At the DFT-HSE06 level, a (10$\bar{1}$0) thin film of TiTl$_2$LiCl$_6$ (thickness t ≈ 12 Å (ordered-cell indices), F substitution at the outermost Cl sites) shows an E$_{vac}$ − E$_{VBM}$ of 5.73 eV. At the DFT-HSE06 level, rhombohedral Nb$_3$TaCa$_3$N$_8$ (#166) shows a mean density of states in a window of roughly ±0.4 eV centred on E$_F$ of 0.201 states/eV per atom, a G$_{Hill}$ of 137.3 GPa, a Hill-averaged Young's modulus of 331.4 GPa, an elastic modulus C$_{11}$ of 433.9 GPa, an elastic modulus C$_{12}$ of 100.1 GPa and an elastic modulus C$_{13}$ of 76.40 GPa. According to r2SCAN+D3(BJ), GaBSi4P2 (I-4) has a mean atomic volume of 17.4 Å³/atom. At the DFT-r2SCAN level, Al substituting for Zn (4-fold site) in LaZn3N3 (P63/mmc) (1 in 18) (remark: doubtful) shows a total magnetization of the cell of 0.250 Bohr magnetons and a largest local spin magnetic moment μ$_{spin}$ of 0.034 Bohr magnetons. At the SCAN+rVV10 level, a cobalt dopant on a palladium site (Co$_\text{Pd}$) (site 1 of 4) in trigonal Al$_9$Pd$_{13}$ (#164) (1/26 substitution) (remark: doubtful: it includes the strain energy of another functional's geometry) shows a substitutional energy of 1.37 eV. At the r2SCAN+D3(BJ) level, trigonal ordered ZrTaSe$_{3.5}$S$_{0.5}$ (#164) (pair arrangement: intermediate) shows a d$_{min}$(S–S) of 5.006 Å. At the HISS+SOC level, a 2D form of monoclinic ordered HfS$_{0.5}$Se$_{1.5}$ (#10) (1-layer-thick film) shows a calculated band gap of 1.52 eV. As measured, bulk HfS0.5Se1.5 (alloy, P-3m1) has a band gap of 1.35 eV (300 K, optical absorption edge). According to DFT-HSE06, the (100) surface of GeSiCSn (Pmm2) (12.6 Å film) (remark: doubtful: it includes the strain energy of another functional's geometry) has a surface energy of 0.68 J/m^2. At the vdW-DF-C09 level, a lutetium dopant on a tantalum site (Lu$_\text{Ta}$) in baddeleyite-type TaNO (x_Lu = 25%) (remark: doubtful) shows a total magnetization of the cell of 0.383 Bohr magnetons and a largest local spin magnetic moment μ$_{spin}$ of 0.146 Bohr magnetons. According to DD-r2SCANH, a chlorine dopant on an iodine site (Cl$_\text{I}$) in orthorhombic RbH$_2$SeI (#51) (x_Cl = 25%) has a calculated widest band gap in the vicinity of the Fermi level of 6.075 eV and a calculated energy separation between the highest filled and lowest empty states of 6.075 eV. At the vdW-DF3-opt2 level, the (100) surface of CoNi2Al4 (C2/m) (4.4 Å film) (remark: doubtful: the k-mesh, or the interpolation on it, may be too coarse) shows a work function of 4.40 eV. According to vdW-DF2, the orthorhombic CuAsSe (100) surface (#62) (t$_{film}$ = 5.8 Å) (remark: doubtful: it includes the strain energy of another functional's geometry) has a surface energy of 0.36 J/m^2.